KSi (P-43n): calculated and measured properties

Volume: calculated: r²SCAN 31.42 Å³/atom; HSE 31.41 Å³/atom | measured: 31.40 Å³/atom (293 K, diffraction)